Crystal  Space group  Case  Theory  Remark  Result  lab value
BaO₆SeSrZn  F4̄3m, no. 216  -  mBEEF  -  atomic volume 12.4 Å3/atom  -
HgMn₃Se₂Te₂  P3m1, no. 156  -  AM05  not the ground state  net magnetic moment μ 1.86 Bohr magnetons per atom  -
AlAs₂Ga₄N₃  P1, no. 1  -  PBEsol  -  ΔH_f -0.40 eV/atom  -
CdCuTeF  P4/nmm  -  LAK  -  DOS within ~0.2 eV of E_F 0.225 states/eV per atom  -
ordered GeS₀.₇₅Te₀.₂₅  C2/m, no. 12  -  GW (G0W0 from r²SCAN)  -  calculated bandgap energy 0.20 eV  -
InKO₂  P6₃/mmc, no. 194  -1% biaxial strain parallel to (112̄0)  DSH  -  calculated smallest valence-to-conduction band gap at the same k-point 5.348 eV  -
AgAu₃Mg₂Y₂  I4mm, no. 107  -  PBEsol  without LO-TO splitting  highest optical phonon frequency at Γ 234 cm^-1  -
RbNaMg2P2  P4mm  -  PBEsol on HSE06 bands + SOC  -  isotropic average of the electron mobility at T = 300 K 155.3 cm2/V·s; electron mobility in the ab plane at 300 K 173.4 cm2/V·s; electron mobility μ_e in the c direction at 300 K 119.1 cm2/V·s  -
ordered Sn₀.₃₇₅Ge₀.₆₂₅  R3m, no. 160  -  r²SCAN  -  ΔH_f 0.09 eV/atom  -
InGa2Te2Se  Cm  +3% biaxial strain in the (001) plane, other dimensions held  LDA  -  calculated bandgap energy 0.68 eV  -
BCGa₂Ti₆  C2/m, no. 12  -  LDA  -  DOS within ~0.4 eV of E_F 0.759 states/eV per atom  -
face-centered tetragonal In  -  uniaxial strain ∥ [110]: -0.8%  r²SCAN  -  unit cell dimension a 3.199 angstrom; cell parameter along the c axis 5.117 angstrom; crystal density 7.281 g/cm³; average distance from each atom to its closest neighbor 3.199 angstrom; minimum distance from In to its nearest neighbors 3.199 angstrom; largest In–ligand distance in the first coordination shell 3.423 angstrom  unstrained In (I4/mmm): a = 3.245, c = 4.942 Å (diffraction); unstrained In (distorted cubic close-packed, I4/mmm): density 7.29 g/cm³ (298 K)